Calculated properties

According to Hartree-Fock, CdZn3O4 (space group #160) (-2.4% biaxial strain in the (11-20) plane, other dimensions held) has a theoretical bandgap energy of 10.02 eV. In experiments on CdZn3O4 (alloy, P63mc), the band gap is 2.46 eV (film, near-band-edge luminescence).
According to hybrid DFT (HSE06), Ga4AlN5 (space group I-4m2) has a theoretical bandgap energy of 3.41 eV. When Al0.2Ga0.8N (alloy, P63mc) is measured, the optical gap is 3.88 eV (film, n-type, on sapphire, from transmission cut-off near 320 nm, nominal composition, optical transmission).
At the hybrid DFT (HSE06) level, YAl2Si2 (space group C2/m) shows a theoretical bandgap energy of 0.00 eV. Experimentally, YAl2Si2 (CaAl2Si2 type, P-3m1) has a band gap of 0 eV (a metal, no gap).
According to hybrid DFT (HSE06), CuAl3Sb2Te2 (space group P-4m2) has a theoretical bandgap energy of 1.64 eV.
At the vdW-DF2 level, Na2YBiO4 (space group #10) shows a theoretical bandgap energy of 2.27 eV.
At the TASK level, KNaLi2Se2 (space group #99) shows a theoretical bandgap energy of 4.76 eV.
According to hybrid DFT (HSE06), MgAgCu2 (space group P4/mmm) has a theoretical bandgap energy of 0.00 eV.
According to hybrid DFT (HSE06), TiHg (space group #51) (on the lattice of TiAu) has a theoretical bandgap energy of 0.00 eV.